DFT results

LaTh3Co8 (P-4m2, no. 115); r2SCAN; rigidity modulus: 28 GPa; elastic modulus: 76 GPa
SnSF2 (P1, no. 1); r²SCAN+rVV10; atomic volume: 20.5 A^3/atom
Ti3Mn3N (Fd-3m, no. 227), neutral nitrogen vacancy; r2SCAN; E_vac (most electronegative element): 3.95 eV; vacancy-induced Δμ_tot: -1.32 μB
Ba2SrCu3O7 (Pmmm, no. 47); r2SCAN; rigidity modulus: 58 GPa; elastic modulus: 150 GPa
ScAlTiO5 (Pnma, no. 62); r2SCAN; atomic volume: 11.3 A^3/atom
(112)-oriented Al2O3 surface (P2/m, no. 10); r2SCAN; surface formation energy: 0.75 J/m^2 [measured: Al2O3 (phase not stated): mean surface energy 0.905 J/m² (face)]
GaRuNbO6 (P-1); r2SCAN; density: 6.24 g cm⁻³; ΔE vs. competing phases: 43 meV/atom; atomisation energy per atom: 5.69 eV atom⁻¹
Cu2SnO4 (P-1, no. 2); r²SCAN+U; atomic volume: 11.9 A^3/atom
ThTc2O6 (Pnma, no. 62); r2SCAN; enthalpy of formation: -2.46 eV atom⁻¹
NiMnTe3 (R-3m, no. 166); r²SCAN+rVV10 (remark: the magnetic order is undecided); largest atom-resolved magnetic moment: 3.79 μB; magnetization: 0.34 T; unsigned degree of spin polarisation at EF: 48 %; energy gain of the FM state over the most stable alternative spin configuration: 2 meV per magnetic atom
Mg3Au2Al5 (C2/m, no. 12); r2SCAN; enthalpy of formation: -0.31 eV atom⁻¹
CrGe3 (Cmmm, no. 65); r2SCAN; enthalpy of formation: 0.04 eV atom⁻¹
Ag2TeO2 (P-1); r²SCAN+rVV10; density: 7.57 g cm⁻³; ΔE vs. competing phases: 166 meV/atom; atomisation energy per atom: 3.41 eV atom⁻¹; electronic DOS g(EF): 0.16 per eV per atom
Mo7C2 (Pmn21, no. 31); r2SCAN; atomic volume: 13.5 A^3/atom
LuY5Cu6Ge6 (P3m1), no spin; r²SCAN+rVV10; bulk modulus B0: 91 GPa
Cr5Si3 (F222); r2SCAN; net magnetic moment μ: 0.00 Bohr magnetons per atom
Al2Te3 (Cc, no. 9), spin-restricted; r²SCAN+rVV10; density: 4.54 g cm⁻³; atomisation energy per atom: 3.52 eV atom⁻¹ [measured: Al2Te3 (phase not stated): density 4.5 g/cm³ (300 K), cohesive energy 3.36 eV per atom (heats of formation)]
NiCr2ZrO6 (P2/c, no. 13); r²SCAN+U; enthalpy of formation: -2.54 eV atom⁻¹
Sr2MoO5 (Pna21, no. 33); r2SCAN; density: 5.28 g cm⁻³; ΔE vs. competing phases: 3 meV/atom; atomisation energy per atom: 5.76 eV atom⁻¹
MoOBr2 (C2/c, no. 15); HSE06+D3; net magnetic moment μ: 0.00 Bohr magnetons per atom
Ti2BC (Cmcm, no. 63); r2SCAN; density: 4.68 g cm⁻³; ΔE vs. competing phases: 34 meV/atom; atomisation energy per atom: 6.73 eV atom⁻¹; electronic DOS g(EF): 0.36 per eV per atom
CuMoO4-III (P-1, no. 2); r2SCAN; atomic volume: 11.1 A^3/atom [measured: volume 11.13 Å³/atom (diffraction)]
Al5N4 (P3m1, no. 156); r2SCAN; density: 3.15 g cm⁻³; ΔE vs. competing phases: 30 meV/atom; atomisation energy per atom: 5.54 eV atom⁻¹
IrAg (Pmmn, no. 59); r2SCAN; enthalpy of formation: 0.04 eV atom⁻¹
Li2FeF4 (P42/mnm, no. 136); r²SCAN+U; density: 2.68 g cm⁻³; ΔE vs. competing phases: 126 meV/atom
BaCu4O5 (C2/m, no. 12); r2SCAN; atomic volume: 13.4 A^3/atom
chalcopyrite LiInSe2; G0W0 from r²SCAN, before the exciton; one-shot GW bandgap before subtracting the exciton binding energy: 3.12 eV
(21-30)-oriented TcOsB4 surface (P-6m2, no. 187); r2SCAN; surface formation energy: 3.28 J/m^2
HfZrSnO5 (C2/c, no. 15); a learned potential, on a structure that the potential relaxed and DFT didn't; equilibrium volume V0 from ML force field relaxation only (no DFT relaxation): 15.48 A^3/atom; energy of formation ΔEf from a machine-learned interatomic potential at the geometry optimized with that potential rather than DFT: -2.968 eV atom⁻¹; machine-learned force field energy above the hull of competing phases (MLFF-optimised geometry, not optimised by DFT): 300 meV/atom
Li6MnO4 (P-42m); r²SCAN+U; density: 2.62 g cm⁻³
(010)-oriented La2SbTe2 surface (Ibam, no. 72); r²SCAN+rVV10; WF: 3.77 eV
BaCuInF7 (C2/c, no. 15); r²SCAN+U (remark: the magnetic order is undecided); net magnetic moment μ: 0.10 Bohr magnetons per atom